Crystal, Space group, System, measured, Method, Calculated smallest direct gap [eV]
CdHg4SSe4, Imm2, "(010) surface, 8.6 Å film", -, HSE06, 1.403
(11-20) rhombohedral S3TeZn4 surface, R3m, thickness t = 5.9 Å, -, HSE12s+SOC, 2.901
orthorhombic GeMgSr, Pnma, -, -, HSE06, 0.418
BaPbF6, R-3, "(11-20) surface, 11.1 Å film", -, HSE06, 5.514
(11-20) trigonal LiLuSTe surface, P3m1, thickness t = 10.2 Å, -, TASK, 3.103
(100) triclinic CoLaN3 surface, P-1, thickness t = 4.0 Å, -, HSE06, 1.760
YCuO3, Pbcm, "(010) surface, 12.1 Å film", -, r2SCAN, 1.150
BiRhBr6, C2, -, -, HSE06+D3, 2.607
(110) monoclinic KPSe5Ti surface, C2/m, thickness t = 13.5 Å, -, TASK, 1.534
(001) monoclinic CsKO surface, C2/m, thickness t = 13.5 Å, -, HSE06, 1.446
(110) cubic AsRhZr surface, F-43m, thickness t = 10.7 Å, -, HSE06, 0.467
(010) monoclinic Ag2SiTe3 surface, Cc, thickness t = 19.9 Å, -, HSE06, 1.376
(010) orthorhombic Cd2MgSTe2 surface, Imm2, thickness t = 13.2 Å, -, HISS, 2.596
WMoTe4, Cmm2, "sheet, 3 layers", -, LDA, 1.047
(110) monoclinic AuCl4K5 surface, C2/m, thickness t = 12.6 Å, -, HSE06, 3.982
CuAsSe2, Pnma, "sheet, 2 layers", -, TASK, 0.398
monoclinic HfS2Se2Ti, Pm, "sheet, 2 monolayers", -, HSE06+D3, 0.700
(010) monoclinic BrCsF2Sn surface, Cm, thickness t = 7.1 Å, -, HSE06, 4.096
trigonal ClIPb, P3m1, -, -, HSE06, 3.460
RaMg2S3, Immm, "(010) surface, 7.8 Å film", -, HLE16, 2.939
GaAlSe3, C2/m, "sheet, 1 layer", -, HSEsol, 2.665
(010) orthorhombic BiO8SbSc2 surface, Cmmm, thickness t = 10.4 Å, -, HSE06, 2.066
(010) monoclinic Lu2O7Si2 surface, P2_1/c, thickness t = 5.3 Å, "bulk Lu2O7Si2 (C2/m): optical gap = 7.15 eV (10 K, exciton peak in synchrotron VUV luminescence excitation)", vdW-DF2, 3.228
CdHgSSe, P3m1, "(11-20) surface, 4.2 Å film", -, PBEsol, 1.842